Computed values

According to DFT (PBEsol), HgZnS2 [Pmn21, no. 31] has an average volume per atom of 22 Å³/atom. At the DFT (PBEsol) level, Ta2Nb2NiPd [P4mm, no. 99] shows an average volume per atom of 16 Å³/atom. According to vdW-DF-cx, ScIn2AlN4 [R-3m] (+1.2% biaxial strain in the (0001) plane) has an average volume per atom of 12 Å³/atom. At the DFT (PBEsol) level, K4LiI5 [R-3m, no. 166] shows an average volume per atom of 39 Å³/atom. At the SevenNet-l3i5 (machine-learned potential) level, RbKZnO2 [I4mm, no. 107] shows an average volume per atom of 23 Å³/atom. At the r²SCAN+rVV10 level, AgNi2Ga [P4/mmm, no. 123] shows an average volume per atom of 13 Å³/atom. According to HISS, Pb3Hg5S6Se2 [P3m1, no. 156] has an average volume per atom of 29 Å³/atom. According to DFT-LDA, NbAu2 [P6/mmm, no. 191] (at 4 GPa) has an average volume per atom of 16 Å³/atom. When NbAu2 (P6/mmm) at ambient pressure is measured, the volume is 16.69 Å³/atom (diffraction). At the r2SCAN meta-GGA level, Ga3NAs2 [P3m1] (at 3 GPa) shows an average volume per atom of 18 Å³/atom. According to LC-ωPBE, MgVO2 [C2/m, no. 12] (+1% uniaxial strain along [100]) has an average volume per atom of 10 Å³/atom. At the HSE06 hybrid DFT level, ScTiCu4Al2 [P4/mmm, no. 123] shows an average volume per atom of 14 Å³/atom. According to r2SCAN meta-GGA, BaAu2Si [Pmmn, no. 59] has an average volume per atom of 25 Å³/atom.